Simulation summary

cesium copper phosphide CsCu$_{2}$P [I4$_{1}$/amd], external pressure of 0.5 GPa by WC -> orientationally averaged effective hole mass (harmonic average) 0.761 m0
TiNi2Ga [P4/mmm], -1.6% biaxial strain in the (001) plane by PET-OMat-S (machine-learned potential) -> V/N 13 Å3/atom; vs measured: unstrained TiNi2Ga (Fm-3m): volume 12.71 Å³/atom (diffraction)
In$_{2}$S$_{3}$Se$_{3}$Zr$_{2}$ [Pm], (001) biaxial strain, ε = +1% by LDA -> density of states within about 0.2 eV of the Fermi energy 0.586 states/eV per atom
C$_{14}$H$_{14}$I$_{6}$Sn [Cc] by r2SCAN -> V/N 17 Å3/atom; vs measured: volume 16.88 Å³/atom (300 K, diffraction)